compound  symmetry  theory  average plasma frequency ω_p [eV]  observed
B31 NiSi  -  r²SCAN, from the Fermi surface  5.43  plasma energy = 3.8 eV (Drude fit to optical constants)
WRh2  Cmcm  r²SCAN, from the Fermi surface  4.73  -
BaScSb  P4/nmm  r²SCAN+rVV10, from the Fermi surface  1.75  -
Cu5Al9TiS20  C2/m  r²SCAN, from the Fermi surface  2.05  -
TaWO3F3  R3m  r²SCAN, from the Fermi surface  2.61  -
Nd2BiN2  I4/mmm  r²SCAN+rVV10, from the Fermi surface  4.15  -
V2RhIr  Amm2  r²SCAN, from the Fermi surface  3.41  -
Cu3AsS2  Imm2  r²SCAN, from the Fermi surface  3.98  -
Zn4Si  R-3m  r²SCAN, from the Fermi surface  9.39  -
Cu3SeS2  P-3m1  r²SCAN, from the Fermi surface  3.27  -
HfTe  P4/nmm  r²SCAN+D4, from the Fermi surface  2.57  -
Hf2ReB2  P4/mbm  PBEsol, from the Fermi surface  3.98  -
Pa2Ni2In  P4/mbm  r²SCAN, from the Fermi surface  2.70  -
Ti3Cu3O  Fd-3m  r²SCAN, from the Fermi surface  2.63  -
ScAgCd  I4mm  r²SCAN+rVV10, from the Fermi surface  2.88  -
LiRhPdSb  P4/nmm  r²SCAN, from the Fermi surface  5.34  -
In5F12  Im-3  r²SCAN+rVV10, from the Fermi surface  2.11  -
YPdSi2  Cmcm  r²SCAN+rVV10, from the Fermi surface  4.09  -
AgZn2Al  Pmm2  r²SCAN, from the Fermi surface  7.00  -
Li5Te4F  I-4  r²SCAN+rVV10, from the Fermi surface  5.28  -
CaY4PtAu9  I4mm  r²SCAN, from the Fermi surface  4.26  -
Au5InSi  P4/mmm  r²SCAN, from the Fermi surface  7.56  -
LaTe2S  I41/amd  r²SCAN+rVV10, from the Fermi surface  6.49  -
HfMo2  Fd-3m  r²SCAN, from the Fermi surface  5.12  -
Cu3In  I4/mmm  r²SCAN+rVV10, from the Fermi surface  9.31  -
Zr2Se3  C2/m  r²SCAN+rVV10, from the Fermi surface  3.74  -
Ta4GeSi7  P3212  r²SCAN, from the Fermi surface  3.25  -
Ti2Ni2Cd  P4/mbm  r²SCAN, from the Fermi surface  3.81  -
MgIn4N5  I-4  r²SCAN+rVV10, from the Fermi surface  2.64  -
Hf2CS MAX phase  P63/mmc  r²SCAN, from the Fermi surface  3.44  -
Tl4Pb2Bi  Immm  r²SCAN, from the Fermi surface  6.34  -
Y6Bi5Te7  C222  r²SCAN+rVV10, from the Fermi surface  4.39  -